Simulation summary

WC gives Fe3RhN (Pm-3m, no. 221) a magnetic moment of 1.38 μB per atom. Measurements on it find a net moment of 1.66 μB/atom (from the saturation magnetisation).
r²SCAN predicts that NbN (P63/mmc, no. 194) (on the lattice of ZrN) has a density of states within about 0.2 eV of the Fermi level of 0.287 states/eV per atom.
r²SCAN gives TiCoNi2Al2 (Amm2, no. 38) (at 12 GPa) a volume of 11.6 Å³ per atom.
LDA gives bronze-phase TiO2 (+3.6% uniaxial strain along [010]) (remark: doubtful) an electron effective mass of 2.39 electron masses. As measured, unstrained TiO2 (anatase, I41/amd) has an electron mass of 1 m_e (approximate).